DFT results

According to PBEsol, Zn2HfSnO6 (space group R3) has a formation enthalpy of -2.16 eV atom⁻¹.
At the PBE level, Co$_2$MoTiSi$_2$ (space group Pmn2$_1$) shows a formation enthalpy of -0.69 eV atom⁻¹.
According to SevenNet-0 (machine-learned potential), AgYF$_4$ (space group R-3m) has a formation enthalpy of -3.02 eV atom⁻¹.
At the PET-MAD-S 1.6 (machine-learned potential) level, RhHf$_2$ (space group I4/mcm) shows a formation enthalpy of -0.62 eV atom⁻¹. When RhHf2 (Fd-3m) is measured, the formation enthalpy is -201 kJ/mol (give or take 0.016).
At the PW91 level, a 2D slab of ordered Mg$_{0.5}$Hg$_{0.5}$Cl$_2$ (remark: doubtful: it includes the strain energy of another functional's geometry) shows a formation enthalpy of -1.29 eV atom⁻¹.
At the PET-OMat-S (machine-learned potential) level, GaLiSTe (space group Aem2) shows a formation enthalpy of -0.77 eV atom⁻¹.
According to r2SCAN, PbSrO$_2$ (space group Pma2) (remark: doubtful: it includes the strain energy of another functional's geometry) has a formation enthalpy of -2.14 eV atom⁻¹.
At the MACE-MPA-0+D3(BJ) (machine-learned potential) level, ordered In$_{0.5}$Al$_{0.5}$As (space group F-43m) shows a formation enthalpy of -0.27 eV atom⁻¹.
According to optB88-vdW, AlAuTe$_2$ (space group P-3m1) has a formation enthalpy of -0.09 eV atom⁻¹.
According to PET-OMat-S (machine-learned potential), Cr5Te8 (space group P-3m1) has a formation enthalpy of -0.21 eV atom⁻¹.
At the LAK level, HfTiSi2 (space group Cmmm) shows a formation enthalpy of -0.35 eV atom⁻¹.
According to PBE, MgHg2SeTe2 (space group P3m1) has a formation enthalpy of -0.43 eV atom⁻¹.
According to r2SCAN, W3Ta3PtAg (space group Pmmm) has a formation enthalpy of 0.07 eV atom⁻¹.
At the PBE level, SnCO$_4$ (space group P2) (remark: doubtful: it includes the strain energy of another functional's geometry) shows a formation enthalpy of -1.14 eV atom⁻¹.
At the PBE level, AlGa$_2$P$_3$ (space group Cm) shows a formation enthalpy of -0.48 eV atom⁻¹.
According to PET-OMat-S (machine-learned potential), Hf$_2$CN (space group Imma) has a formation enthalpy of -1.47 eV atom⁻¹.
According to PBE+D3(BJ), Ga$_3$P$_2$As (space group P3m1) has a formation enthalpy of -0.35 eV atom⁻¹.
At the r2SCAN+rVV10 level, Al$_4$PtCoRh$_2$ (space group P4/mmm) (remark: doubtful: it includes the strain energy of another functional's geometry) shows a formation enthalpy of -0.96 eV atom⁻¹.
At the r2SCAN level, ScTi3Al12 (space group P4mm) shows a formation enthalpy of -0.44 eV atom⁻¹.
According to PET-MAD-S 1.6 (machine-learned potential), wurtzite BAs (space group P63mc) has a formation enthalpy of -0.08 eV atom⁻¹.
According to r2SCAN, HgMg$_2$SeTe$_2$ (space group P3m1) (remark: doubtful: it includes the strain energy of another functional's geometry) has a formation enthalpy of -0.86 eV atom⁻¹.
At the PET-OMat-S (machine-learned potential) level, Ag$_3$Mn (space group Pmm2) shows a formation enthalpy of 0.16 eV atom⁻¹.
At the rSCAN level, Tl$_2$SiSe$_3$ (space group P-1) (remark: doubtful: it includes the strain energy of another functional's geometry) shows a formation enthalpy of -0.54 eV atom⁻¹.
At the PBE level, Zn$_4$MnS$_5$ (space group P3m1) (P3m1 ordered phase, 10% dissimilar pairs) shows a formation enthalpy of -0.75 eV atom⁻¹.
According to PET-OMat-S (machine-learned potential), Ni$_5$Pt$_2$Fe$_3$ (space group C2/m) has a formation enthalpy of -0.09 eV atom⁻¹.
At the optB88-vdW level, ZrHfSe4 (space group P-4m2) (remark: doubtful: it includes the strain energy of another functional's geometry) shows a formation enthalpy of -1.15 eV atom⁻¹.
At the PBE level, FePt$_3$ (space group P4/mmm) shows a formation enthalpy of -0.21 eV atom⁻¹. As measured, FePt3 (Pm-3m) has a formation enthalpy of -82.6 kJ/mol (give or take 0.024).
According to PBE, GaAgO$_2$ (space group R3m) has a formation enthalpy of -1.15 eV atom⁻¹.
According to PBE, ordered Zn$_{0.5}$Cd$_{0.5}$S$_{0.25}$Se$_{0.25}$Te$_{0.5}$ (space group Pmm2) has a formation enthalpy of -0.53 eV atom⁻¹.
According to SevenNet-l3i5 (machine-learned potential), NiAl$_3$N (space group Pm-3m) has a formation enthalpy of -0.31 eV atom⁻¹.
At the PET-OMAD-S (machine-learned potential) level, Bi2Pd (space group I4/mmm) (remark: doubtful: it includes the strain energy of another functional's geometry) shows a formation enthalpy of -0.23 eV atom⁻¹.
At the LDA level, AuAl$_2$ (space group I4/mcm) (remark: doubtful: it includes the strain energy of another functional's geometry) shows a formation enthalpy of -0.27 eV atom⁻¹. In the lab, AuAl2 (Fm-3m) shows a formation enthalpy of -30.2 kcal/mol (298 K).